Computed values

Calculations on trigonal ZrZnCl$_{6}$ (P-31c) with r2SCAN+rVV10 yield an incompressibility of 17 GPa.
Calculations on KHgSb (P63/mmc) with r2SCAN+rVV10 yield an incompressibility of 26 GPa.
With r²SCAN, we obtain for tetragonal Zr$_{2}$GeAs$_{3}$ (P-4m2) an incompressibility of 115 GPa.
Calculations on Ba3Si4P6 (P21/m) with r2SCAN+rVV10 yield an incompressibility of 58 GPa.
With r2SCAN+rVV10, we obtain for zinc-blende gallium bismide (F-43m) an incompressibility of 45 GPa.
Calculations on Tm5Ni2Pd (I4/mcm) with r²SCAN yield an incompressibility of 76 GPa.
With r2SCAN+rVV10, we obtain for monoclinic DySb$_{3}$S$_{6}$ (P2$_{1}$/m) an incompressibility of 35 GPa.
With r²SCAN, we obtain for SrLaCuSi3 (Cmmm) an incompressibility of 80 GPa.
Calculations on monoclinic Na$_{3}$SiTe$_{3}$ (P2$_{1}$/c) with r²SCAN yield an incompressibility of 19 GPa.
With r2SCAN+U, we obtain for GdFeO3-type TiYO$_{3}$ an incompressibility of 188 GPa. Measurements on it find a bulk modulus of 163 GPa (orthorhombic perovskite (GdFeO3 type), 295 K, synchrotron powder XRD in diamond-anvil cell).
With r²SCAN, we obtain for orthorhombic GaBa$_{2}$Ge (Amm2) an incompressibility of 28 GPa.
Calculations on orthorhombic TlHgCa$_{2}$ (Amm2) with r²SCAN yield an incompressibility of 37 GPa.
Calculations on orthorhombic dimanganese silicate (Mn$_{2}$SiO$_{4}$) (Pnma) with r²SCAN yield an incompressibility of 130 GPa. Experimentally, it has a bulk modulus of 128 GPa (olivine, single crystal, 298 K, adiabatic).
Calculations on orthorhombic ScTe$_{2}$ (Immm) with r2SCAN+rVV10 yield an incompressibility of 55 GPa.
With r²SCAN, we obtain for cubic Zr$_{3}$Mg (Pm-3n) an incompressibility of 82 GPa.
Calculations on tetragonal Co$_{3}$Mn$_{4}$ (I4/mmm) with r²SCAN yield an incompressibility of 162 GPa.
Calculations on tetragonal Tc$_{3}$Ni$_{34}$O$_{40}$ (I4/mmm) with r2SCAN+U yield an incompressibility of 189 GPa.
Calculations on monoclinic Bi$_{5}$TiLi$_{11}$ (Cm) with r²SCAN yield an incompressibility of 29 GPa.
Calculations on triclinic LiNa$_{3}$TeO$_{5}$ (P-1) with r²SCAN yield an incompressibility of 65 GPa.
With r²SCAN, we obtain for Ce2CoSi2 (C2/m, monoclinic) an incompressibility of 66 GPa.
Calculations on kotulskite (palladium monotelluride) with r²SCAN yield an incompressibility of 105 GPa.
Calculations on hexagonal BeNaAs (P6$_{3}$/mmc) with r²SCAN yield an incompressibility of 48 GPa.
With r2SCAN+U, we obtain for Cs4ZnP2 (R-3m) an incompressibility of 14 GPa.
With r²SCAN, we obtain for La8Ge5Te (I-4) an incompressibility of 50 GPa.